Simulation summary

| formula | symmetry | theory | result | experimental value |
|---|---|---|---|---|
| rhombohedral BaO3Ti | R3m, #160 | PBEsol | lowest optical phonon at the zone centre (negative if imaginary) 164.2 cm⁻¹; mean electronic relative permittivity 5.996; long-wavelength refractive index (mean over directions) 2.449; birefringence (extraordinary less ordinary index) -0.092 | BaO3Ti (P4mm): refractive index = 2.4 (average index), size of the birefringence = 0.064 (single crystal, at 600 nm); BaO3Ti (tetragonal perovskite, P4mm): electronic permittivity = 5.3 (single crystal, ellipsometry) |
| ordered Sc0.5Ga0.5N | R-3m, #166 | SevenNet-0 (machine-learned potential) | lowest optical phonon at the zone centre (negative if imaginary) 111.2 cm⁻¹ | - |